{"formula": "Sr₂ThLi₂S₅", "sg": "C2/m, No. 12", "xc": "DFT (PBEsol)", "static permittivity": 14.7}
{"formula": "Ca₅SSe₄", "sg": "Immm, No. 71", "xc": "DFT (PBEsol)", "static permittivity": 12.1}
{"formula": "Mg₅SSe₄", "sg": "I4/mmm, No. 139", "case": "-0.75% biaxial strain parallel to (001)", "xc": "DFT (PBEsol)", "static permittivity": 17.0}
{"formula": "α-zinc pyrovanadate", "case": "+1% biaxial strain parallel to (001)", "xc": "r2SCAN meta-GGA", "static permittivity": 9.5, "experiment": "unstrained Zn2V2O7 (C2/c): static permittivity 9.67 (polycrystal, microwave dielectric measurement)"}